Computed values

Sb2O3 [P21/m] by PET-MAD-S 1.6+D3(BJ) (machine-learned potential) -> volume 17.7 Å3/atom [experiment: Sb2O3 (Fd-3m): volume = 17.17 Å³/atom (diffraction)]
Mo2RhPt [Cmmm] by DFT (PBEsol) -> volume 14.6 Å3/atom
KFe$_2$S$_2$ [I4/mmm] by DFT (PBEsol) -> volume 16.5 Å3/atom
RuZrNbN$_2$ [R3m], -1% uniaxial strain along [0001] by MACE-MPA-0 (machine-learned potential) -> volume 12.4 Å3/atom
IrAgCu2Ga4 [P3m1] by MACE-MPA-0 (machine-learned potential) -> volume 15.8 Å3/atom
LaCo$_2$P [Cmmm], no spin by DFT (PBEsol) -> volume 15.5 Å3/atom
TiSe [Pnma] by PET-OMat-S (machine-learned potential) -> volume 17.6 Å3/atom [experiment: volume = 17.56 Å³/atom (diffraction)]
Co2Cu2Al3 [I4mm] by HSE06 hybrid DFT (remark: doubtful) -> volume 12.5 Å3/atom
Mg$_4$La$_2$PtLi [Amm2] by r2SCAN meta-GGA -> volume 24.6 Å3/atom
CuAg$_5$ [Cmmm], +1.5% biaxial strain in the (001) plane by EAM (force field) -> volume 16.3 Å3/atom
ordered SrZr$_{0.75}$Ti$_{0.25}$O$_3$ [P4/mmm], at 2 GPa by DFT (PBEsol) -> volume 13.4 Å3/atom
Co$_2$Pt$_2$Ni$_3$ [C2/m], +2.4% uniaxial strain along [010] by PET-OMat-S (machine-learned potential) -> volume 12.4 Å3/atom